First-principles data

We ran r2SCAN on LaCoIrP2 [I-4m2] and found that its avg. Bader vol. (La) is 21.4 Å^3, its avg. Bader vol. (Co) is 11.1 Å^3, its avg. Bader vol. (Ir) is 18.3 Å^3 and its avg. Bader vol. (P) is 17.3 Å^3.

We ran r²SCAN+rVV10 on C11H16N2O2S [P-1] and found that its average C Bader charge is 0.13 e, its average H Bader charge is 0.05 e, its average O Bader charge is -1.40 e, its average N Bader charge is -1.29 e and its average S Bader charge is 3.14 e.

We ran r2SCAN on copper pyrovanadate (Cu₂V₂O₇) [C2/c, monoclinic] and found that its stiffness coefficient c11 is 84.2 GPa, its stiffness coefficient c12 is 22.3 GPa, its stiffness coefficient c13 is 41.0 GPa, its stiffness coefficient c22 is 212 GPa, its stiffness coefficient c23 is 74.5 GPa and its stiffness coefficient c33 is 208 GPa.

When YScPt₂ [Amm2, orthorhombic] is calculated with r2SCAN, the avg. Bader vol. (Y) is 14.3 Å^3, the avg. Bader vol. (Sc) is 11.3 Å^3 and the avg. Bader vol. (Pt) is 28.0 Å^3.

We ran r²SCAN+U on nickel tungstate (NiWO₄) [C2/m, monoclinic] and found that its K0 is 146 GPa. Measurements on NiWO4 (monoclinic wolframite, P2/c) find a bulk modulus of 137 GPa (powder, high-pressure synchrotron XRD).

When CaMgSb₂ [Pnma, orthorhombic] is calculated with r²SCAN+rVV10, the stiffness coefficient c11 is 66.1 GPa, the stiffness coefficient c12 is 15.1 GPa, the stiffness coefficient c13 is 15.9 GPa, the stiffness coefficient c22 is 97.3 GPa, the stiffness coefficient c23 is 26.3 GPa and the stiffness coefficient c33 is 84.7 GPa.

We ran r²SCAN+U on Ni(NO₃)₃ [Ima2, orthorhombic] and found that its stiffness coefficient c11 is 62.9 GPa, its stiffness coefficient c12 is 6.4 GPa, its stiffness coefficient c13 is 8.6 GPa, its stiffness coefficient c22 is 32.6 GPa, its stiffness coefficient c23 is 33.2 GPa and its stiffness coefficient c33 is 39.1 GPa.

When Hg₃MoSe₂F₆ [P-1, triclinic] is calculated with r²SCAN+U, the net magnetic moment μ is 0.17 μ_B/atom.